| Crystal | Symmetry | Case | Theory | Computed band gap E_g [eV] | lab value |
|---|---|---|---|---|---|
| niobium(IV) selenide | - | nanosheet, -2.4% biaxial strain in its plane | PBEsol | 0.00 | - |
| SnSb2O6 | R3 | R3 order with 80% unlike pairs | PBEsol0 | 3.03 | - |
| AuCuAl4 | I422 | +2% uniaxial strain along [001] | r2SCAN | 0.00 | - |
| Li5AsCl2 | R-3m | at 6 GPa | r2SCAN | 0.85 | - |
| digallium trisulfide | R-3c | on the lattice of In2S3 | PBE+D3 | 0.00 | unstrained Ga2S3 (Cc): band gap 3.2 eV |
| wurtzite gallium monophosphide | - | -1.5% biaxial strain in the (0001) plane, other dimensions held | PBE+D4 | 1.42 | GaP (P63mc): band gap 2.19 eV (nanostructure, film, 10 K, photoluminescence excitation) |
| ordered Ba0.5Sr0.5GeS3 | P-6m2 | on the lattice of BaSrHf2S6 | PBEsol | 0.00 | - |
| ordered W0.5Mo0.5SSe | Pm | +1% biaxial strain in the (001) plane | LDA | 0.59 | W0.5Mo0.5SSe (alloy, P63/mmc): optical gap 1.74 eV (nanostructure, UV-Vis absorbance) |
| Ge2Sb2S2Te3 | Cm | - | r2SCAN | 0.33 | - |
| dicopper oxide | Pn-3m | - | GW (G₀W₀@LDA) | 1.33 | band gap 2.17 eV (cuprite) |
| SnSiO4 | P21 | at 2.5 GPa | HSE06@PBE | 4.02 | - |
| elemental selenium | P3121 | -1.5% biaxial strain in the (0001) plane | AM05 | 0.27 | unstrained Se (hexagonal, P3121): band gap 1.74 eV (300 K) |
| fluorite-type cobalt disilicide | Fm-3m | +3% uniaxial strain along [111] | LDA | 0.00 | - |
| BaEu3O4 | Pm-3m | - | HSE06 | 0.64 | - |
| ordered InP0.5As0.5 | R3m | +1.2% biaxial strain in the (0001) plane | r²SCAN+rVV10 | 0.18 | - |
| 4H-carborundum | P63mc | -3% biaxial strain in the (0001) plane | GW (G₀W₀@PBEsol) | 2.86 | unstrained SiC (4H, P63mc): band gap 3.2 eV (indirect) |